Measurements on CuCrS2 (R3m) find an ordered moment of 2.37 μB (for Cr, by neutron diffraction). optB88-vdW gives rhombohedral CuCrS2 (No. 160) a largest spin moment on one atom of 2.784 μB.

Experimentally, bulk HgTe (zincblende, F-43m) has a band gap of 0.0 eV (298 K, zero-gap, direct). DFT (PBE) predicts that cinnabar HgTe(10-10) surface (t_film = 9.6 Å) has a calculated smallest direct gap of 0.693 eV.

DFT (PBEsol) predicts that Pd replacing Pt (PdPt) in Cr3Si-type Nb3Pt (1 out of 8) (remark: doubtful) has a density of states within about 0.4 eV of the Fermi level of 1.047 states/eV per atom.

DFT (PBE) gives the (001) surface of fcc Fe (Fm-3m) (7.0 Å film) (remark: not the ground state; doubtful) a distance between the film's outermost nuclei of 5.534 Å.